At the r2SCAN+rVV10 level, hexagonal aluminum monotelluride (space group P6_3/mmc) shows a field gradient Vzz (Al) of -3.37 ×10²¹ V/m², a field gradient's asymmetry (Al) of 0.00, a quadrupole coupling size (Al) of 12.0 MHz, a highest NQR line (Al) of 3.59 MHz, a field gradient Vzz (Te) of -13.5 ×10²¹ V/m² and a field gradient's asymmetry (Te) of 0.00. According to r2SCAN+rVV10, monoclinic Cs2Li2ThSe4 (space group C2/m) has a nearest neighbours (Li–Se) of 2.56 Å, a nearest neighbours (Th–Se) of 2.90 Å and a nearest neighbours (Cs–Se) of 3.64 Å. According to DFT (r2SCAN), tetragonal Na2SrV4O12 (space group P4/nbm) has a volume of 14.6 Å³/atom. Measurements on it find a volume of 14.77 Å³/atom (diffraction). At the DFT (r2SCAN) level, tetragonal WMo4Cr (space group P4/mmm) shows a mean Bader basin volume (W) of 16.3 Å³, a mean Bader basin volume (Mo) of 15.6 Å³ and a mean Bader basin volume (Cr) of 11.9 Å³. According to r2SCAN+rVV10, monoclinic Tl2USnS4 (space group P2/m) has an electron density of states mass of 7.3 m_e, an effective density of conduction states at 300 K of 4.9e+20 per cm³, a distance to the next conduction band of its spin of 0.00 eV, a hole mass of 2.0 m_e, a hole density of states mass of 5.3 m_e and an effective density of valence states at 300 K of 3.1e+20 per cm³. At the DFT (r2SCAN) level, Sr2Ca3Pt2 (space group C2/m) shows a field gradient Vzz (Sr) of 3.81 ×10²¹ V/m², a field gradient's asymmetry (Sr) of 0.17, a quadrupole coupling size (Sr) of 28.1 MHz and a highest NQR line (Sr) of 4.68 MHz. According to DFT (r2SCAN), orthorhombic ZrPdZn (space group Cmcm) has an electrons per atom (filled shells, Zr 4d) of 3.2, a band centre from the Fermi level (filled shells, Zr 4d) of -2.34 eV, an electrons per atom (filled shells, Pd 4d) of 9.2, a band centre from the Fermi level (filled shells, Pd 4d) of -4.07 eV, an electrons per atom (filled shells, Zn 3d) of 10 and a band centre from the Fermi level (filled shells, Zn 3d) of -7.44 eV. According to r2SCAN+rVV10, rhombohedral InSn4Te5 (space group R-3m) has an electrons per atom (filled shells, In 5s) of 1.5, a band centre from the Fermi level (filled shells, In 5s) of -4.40 eV, an electrons per atom (filled shells, In 5p) of 1.5, an electrons per atom (filled shells, Sn 5s) of 1.9, a band centre from the Fermi level (filled shells, Sn 5s) of -6.37 eV and an electrons per atom (filled shells, Sn 5p) of 2.0. At the DFT (r2SCAN) level, tetragonal LaPd9Bi2 (space group P4/mmm) shows a plasma frequency of 2.95 eV, a rms Fermi velocity of 3.76 ×10⁵ m/s, a resistivity times mean free path of 23.5 ×10⁻¹⁶ Ω m², a lowest plasma frequency of 2.23 eV, a highest plasma frequency of 3.25 eV and a resistivity times mean free path along best axis of 19.1 ×10⁻¹⁶ Ω m². At the DFT (r2SCAN) level, tetragonal La2NiRh3Sn4 (space group P-4m2) shows a nearest neighbours (Rh–Sn) of 2.59 Å, a nearest neighbours (Ni–Sn) of 2.60 Å and a nearest neighbours (La–Ni) of 3.39 Å. At the r2SCAN+U level, orthorhombic RbUReO6 (space group Imm2) shows a net magnetic moment of 0.00 μB/atom. According to DFT (r2SCAN), α-ThSi2-type americium disilicide has a states at the Fermi level per eV per atom of its element (Am 6d) of 0.29, a states at the Fermi level per eV per atom of its element (Am 5f) of 0.26 and a states at the Fermi level per eV per atom of its element (Si 3p) of 0.095. At the DFT (r2SCAN) level, La3Zn2In3 (space group Cmcm) shows a plasma frequency of 1.63 eV, a rms Fermi velocity of 2.74 ×10⁵ m/s, a resistivity times mean free path of 55.1 ×10⁻¹⁶ Ω m², a lowest plasma frequency of 1.47 eV, a highest plasma frequency of 1.76 eV and a resistivity times mean free path along best axis of 46.9 ×10⁻¹⁶ Ω m². At the DFT (r2SCAN) level, Li5Hg3 (space group Cmmm) shows a states at the Fermi level of 0.34 per eV per atom. At the DFT (r2SCAN) level, trigonal Pt3Zn2Ga (space group P-3m1) shows a plasma frequency of 7.48 eV, a rms Fermi velocity of 8.74 ×10⁵ m/s, a resistivity times mean free path of 8.10 ×10⁻¹⁶ Ω m², a lowest plasma frequency of 7.27 eV, a highest plasma frequency of 7.58 eV and a resistivity times mean free path along best axis of 7.83 ×10⁻¹⁶ Ω m². At the DFT (r2SCAN) level, triclinic Rb2HgAcF8 (space group P-1) shows an energy above hull of 59 meV/atom, a cohesive energy of 3.96 eV/atom, a density of 5.57 g/cm³ and a formation energy with spin-orbit coupling of -2.923 eV/atom. According to DFT (r2SCAN), rhombohedral Mg16MoAl12 (space group R3m) has a mean Bader charge (Mg) of 1.41 e, a mean Bader charge (Mo) of -1.63 e and a mean Bader charge (Al) of -1.74 e. At the r2SCAN+rVV10 level, tetragonal KTcP (space group P4/nmm) shows a states at the Fermi level per eV per atom of its element (Tc 4d) of 1.46 and a states at the Fermi level per eV per atom of its element (P 3p) of 0.20. According to hybrid DFT (HSE06), Ni5(PO4)2(P2O7)2 (space group P21/c) has a calculated least direct gap of 1.02 eV. According to r2SCAN+rVV10, monoclinic SmPaSe4 (space group C2/m) has a nearest neighbours (Pa–Se) of 2.73 Å and a nearest neighbours (Sm–Se) of 2.90 Å. At the DFT (r2SCAN) level, orthorhombic ordered Ba0.75Sr0.25O (space group Cmmm) shows an electron mass (along b) of 0.46 m_e, an electron mass (along c) of 0.61 m_e and an electron mass (along a) of 0.63 m_e. At the r2SCAN shifted to the HSE06 gap level, tetragonal ordered CuIn0.5Ga0.5S2 (space group I-42m) shows a refractive index at long wavelengths of 2.63, an electronic permittivity of 6.90, a refractive index at 589 nm of 2.79, a birefringence at long wavelengths of 0.082, a birefringence at 589 nm of 0.166 and an onset of direct absorption at 1 per μm of 1.46 eV. According to r2SCAN+rVV10, orthorhombic PbYCuTe3 (space group Cmcm) has a hole mass (along a) of 0.34 m_e, a hole mass (along c) of 0.76 m_e and a hole mass (along b) of 0.92 m_e. At the DFT (r2SCAN) level, monoclinic Ca2AgSi (space group P2_1/m) shows a resistivity times mean free path along worst axis of 47.5 ×10⁻¹⁶ Ω m².